The (110) surface of Li2BaGeTe4 (I-42m) was studied in r2SCAN, where its surface formation energy equals 0.34 J m-2. Co8PdGe8Te7 (P1) was studied in HSE06, where its calculated minimum direct band gap equals 0.60 eV. hcp Tm(0001) was studied in r2SCAN+rVV10, where its workfunction equals 3.52 eV. When Tm (hcp, P63/mmc) is measured, the work function is 3.12 eV (thermionic). Within r2SCAN, Sr2Pd4In3 (Cmce) is found to have a net magnetization of 0.00 μB per atom. Within r2SCAN, FeAl6 (Cmcm) is found to have a volumetric mass density of 3.53 g/cm^3, an energy relative to competing phases of 5 meV/atom, a cohesive energy of 3.88 eV atom⁻¹ and a DOS at EF of 0.32 per eV per atom. When FeAl6 (Cmcm) is measured, the density is 3.45 g/cm³ (orthorhombic). Within r2SCAN, anosovite-type Ta3N5 is found to have a formation energy of -1.27 eV atom⁻¹. In the lab, it shows a formation enthalpy of -849.8 kJ/mol, or -1.101 eV/atom (powder, high-temperature oxide melt drop solution calorimetry). Zn7Au(O2)8 (P-1) was studied in r2SCAN, where its volumetric mass density equals 6.27 g/cm^3, its energy relative to competing phases equals 297 meV/atom and its cohesive energy equals 3.15 eV atom⁻¹. Ti2ZnN (Cmcm) was studied in r2SCAN, where its elongation of the Wulff shape equals 1.01, its flatness of the minimum-surface-energy crystal shape equals 1.166, its surface area fraction of the dominant form on the equilibrium crystal shape equals 38 %, its area-weighted mean surface energy from the Wulff construction equals 1.89 J m-2, its formation energy of a 5 nm nanoparticle equals -0.979 eV atom⁻¹ and its sphericity (Wulff construction) equals 0.90.